Calculated properties

Y3FeSb (Pm-3m) was studied in r2SCAN, where its volume equals 26 Å³ per atom. Ca2SiF8 (C2/m) was studied in SevenNet-0 (machine-learned potential), where its formation energy equals -3.6 eV per atom. Bi2In2S5O (P1) was studied in mTASK, where its computed smallest direct gap equals 2.657 eV. silyl chloride (SiH3Cl) (Pmn21) was studied in PET-MAD-S 1.6+D3(BJ) (machine-learned potential), where its volume equals 16 Å³ per atom. Within PBE0@PBE, bismuth tellurium chloride (BiTeCl) (P63mc) is found to have a computed smallest direct gap of 2.387 eV. In experiments on it, the band gap is 0.7 eV (polar hexagonal layered, optical spectroscopy). Within mBEEF, HfPd5 (Cmmm) is found to have a formation energy of -0.7 eV per atom. La2CuZnN (P4/mmm) was studied in PBEsol, where its elastic constant C33 equals 173.0 GPa, its elastic constant C44 equals 44.40 GPa, its highest zone-centre vibration of the computed cell equals 657.7 cm⁻¹, its Poisson's ratio (Hill average) equals 0.278, its longitudinal speed of sound in a polycrystal equals 4.620 km/s and its transverse speed of sound in a polycrystal equals 2.560 km/s. Zn2Ge2P2SbAs (P1) (biaxial ε_∥ = +2.4%, (001) plane) was studied in MACE-MPA-0+D3(BJ) (machine-learned potential), where its energy relative to the unstrained cell equals 5.817 meV/atom and its mean in-plane stress, positive in tension equals 1.719 GPa. Within mBEEF, SrBi2ZrO6 (R3) (under 4 GPa pressure) is found to have a volume of 15 Å³ per atom. Within rVV10, Sn3WSSe7 (Pm) is found to have a density of states within about 0.4 eV of the Fermi level of 0.365 states/eV per atom. Within PBEsol, Sc3Sb2Te (P-3m1) is found to have a density of states within about 0.2 eV of the Fermi level of 0.376 states/eV per atom, a shear modulus (Hill average) of 40.15 GPa, a Young's modulus (Hill average) of 101.2 GPa, an elastic constant C11 of 121.0 GPa, an elastic constant C12 of 37.33 GPa and an elastic constant C13 of 52.77 GPa. Mg2NbAg3 (P4/mmm) was studied in PBEsol (remark: without LO-TO splitting), where its highest zone-center phonon equals 235 cm⁻¹. AlRh (Cmmm) was studied in PBEsol, where its volume equals 13 Å³ per atom. Cu2Au2Ag (C2/c) was studied in HSE03, where its volume equals 16 Å³ per atom. YW2B6 (P6/mmm) was studied in r2SCAN, where its density of states within about 0.2 eV of the Fermi level equals 0.420 states/eV per atom. Ba2ZnSi (Amm2) was studied in LAK, where its computed band gap equals 0.0 eV.